Simulation summary

HSE06@PBE predicts that the (10-10) facet of trigonal NaLi2H3 [P-3m1] (5.3-Å-thick slab) has a VBM depth below vacuum of 5.40 eV.
HSE predicts that orthorhombic MgCoGeO4 [Imma] (remark: doubtful) has a theoretical widest band gap in the vicinity of the Fermi level of 3.271 eV.
GGA-PBEsol predicts that Ge at the Ga position (site 1 of 2) in trigonal InGa2P3 [P3m1] (1 of 8 replaced) has a unit-cell edge length a of 3.973 Å, a cell length c of 9.669 Å, a mean distance between the dopant and its 4 nearest neighbours of 2.413 Å and a relative change in mean atomic volume of 0.992 %.
HSE06+D3(BJ) gives Sb at the Te position (site 3 of 4) in trigonal Zn5HgSe2Te4 [P3m1] (with 25% antimony) a theoretical highest occupied to lowest unoccupied eigenvalue gap of 0.000 eV.
GGA-PBEsol predicts that orthorhombic TiNbSi4 [F222] has a DOS near EF (about ±0.2 eV) of 0.255 states/eV per atom.
r²SCAN gives Co substituting for Pt (next to 2 Ge, 2 Ni, 2 Pt and 4 Si) in PtNiGeSi [Pm] (1 in 8) (remark: doubtful: it includes the strain energy of another functional's geometry) an energy of substitution of 0.80 eV.
r²SCAN gives 3R-CaSi2 [R-3m] a DOS near EF (about ±0.4 eV) of 0.251 states/eV per atom.
GGA-PBEsol predicts that the (10-10) facet of lonsdaleite germanium (H-capped slab of thickness 3.5 Å) has a slab thickness between the outermost non-H nuclei of 1.075 Å and a d_min (non-H atoms only) of 2.430 Å.
MACE-MPA-0 (machine-learned potential) gives rhombohedral Li2TaNbO6 [R3] a formation energy referenced to the R3c phases of LiTaO3 and LiNbO3 of -5.429 meV per atom.
GGA-PBE predicts that neutral antisite Ge on the W sublattice (next to 10 Si) in orthorhombic W4GeSi7 [Amm2] (24 atoms/cell) has a DOS near EF (about ±0.4 eV) of 0.292 states/eV per atom.
GGA-PBE gives Cl at the Te position in monoclinic Mg2STe [Cm] ((11-20) biaxial strain ε∥ = +2.4% (ordered-cell indexing), 1 of 8 sublattice sites) an energy of substitution of -0.02 eV.
GGA-PBEsol predicts that BaIr2P2 [I4/mmm] has a DOS near EF (about ±0.4 eV) of 0.461 states/eV per atom.
DFT-LDA predicts that orthorhombic SnGeO4 [Cmmm] has a bulk elastic modulus of 218 GPa.
WC gives neutral antisite Zn on the Hg sublattice in orthorhombic Mg2HgZnO4 [Amm2] (supercell size: 32 atoms, reference: pure elements) (remark: doubtful: it includes the strain energy of another functional's geometry) a defect formation enthalpy ΔHf of -2.22 eV.
GGA-PBE predicts that the (0 1 0) facet of monoclinic Ti6CN5 [C2/m] (9.0-Å-thick slab) has an average nearest-neighbour interatomic distance of 2.058 Å, a vertical distance between the film's topmost and bottommost nuclei of 7.466 Å and a smallest interatomic separation of 1.998 Å.
GW (G0W0 from PBE) gives Al2AsP [P-4m2] a theoretical band gap of 1.85 eV.
GGA-PBE predicts that I at the Te position (next to 2 Pd and 1 Pt) in monoclinic PtPdTe2Se2 [Pm] (1 of 8 replaced) has an energy of substitution of 0.44 eV.
rev-vdW-DF2 predicts that an atomically thin sheet of rhombohedral VFeBr6 [R3] (1-layer slab) (remark: not the ground state) has an electron work function of 5.98 eV.
GGA-PBE gives the (11-20) facet of hexagonal TaNbN2 [P-6m2] (8.8-Å-thick slab) an electron work function of 3.83 eV.
DFT-LDA predicts that the (001) surface of WAl12 [Im-3] (11.3 Å film) has a theoretical band gap of 0.00 eV.
GGA-PBEsol gives monoclinic SnGe2O6 [C2] (remark: doubtful) an average nearest-neighbour interatomic distance of 1.775 Å and an average distance d_avg from Ge to the 4 nearest atoms of 1.759 Å.
GGA-PBE gives Ga at the Mg position in rhombohedral MgZnSiGeO6 [R3] (1 of 4 replaced) a theoretical widest band gap in the vicinity of the Fermi level of 2.887 eV and a theoretical highest occupied to lowest unoccupied eigenvalue gap of 0.000 eV.
HSE06@PBE predicts that the (11-20) surface of wurtzite AlSb [P63mc] (8.7 Å film) has a theoretical band gap of 1.86 eV. In experiments on bulk AlSb (F-43m), the band gap is 1.6 eV.
PBE+D3(BJ) gives an atomically thin sheet of monoclinic Bi4S3Se3 [C2/m] (1-layer slab) a VBM depth below vacuum of 6.11 eV.
PET-MAD-S 1.6 (machine-learned potential) gives Cl substituting for S (3-fold site) in Mo6SnS8 [R-3] (1 in 16) an energy of substitution of -0.43 eV.
GGA-PBE predicts that rhombohedral Ca2SiCO6 [R32] has a theoretical widest band gap in the vicinity of the Fermi level of 3.754 eV and a theoretical highest occupied to lowest unoccupied eigenvalue gap of 3.754 eV.
GGA-PBEsol gives defect chalcopyrite zinc aluminum selenide a unit-cell edge length a of 5.516 Å, a cell length c of 10.83 Å, a volumetric mass density of 4.387 g/cm3, an average nearest-neighbour interatomic distance of 2.412 Å and an average distance d_avg from Al to the 4 nearest atoms of 2.405 Å. In the lab, it shows a = 5.5, c = 10.9 Å and a density of 4.37 g/cm³ (direct experimental density, not x-ray).
GGA-PBE gives a neutral Os monovacancy in cubic Ta2VOs [Fm-3m] (32 atoms/cell) an average outward displacement of the defect's nearest neighbors of -0.069 Å and a maximum atomic displacement in the host lattice of 0.069 Å.
PBE+D3(BJ) predicts that a neutral S interstitial in orthorhombic WMo3S8 [Imm2] (24 atoms/cell) has a maximum atomic displacement in the host lattice of 0.983 Å.
GGA-PBEsol gives neutral antisite Rh on the Te sublattice in hexagonal rhodium monotelluride [P6_3/mmc] (32-atom cell, Rh-rich growth conditions) a defect formation enthalpy ΔHf of 1.07 eV.
MACE-MPA-0 (machine-learned potential) gives Sn at the Al position (site 3 of 5) in trigonal WMoAl10 [P312] (1 of 30 replaced) an energy of substitution of 1.06 eV.
HSE06@PBE predicts that the (1 1 0) facet of sphalerite (zinc sulfide) (7.6-Å-thick slab) has a theoretical lowest direct band-gap energy E_dir of 3.630 eV. Experimentally, bulk ZnS (sphalerite, F-43m) has a band gap of 3.7 eV (0 K).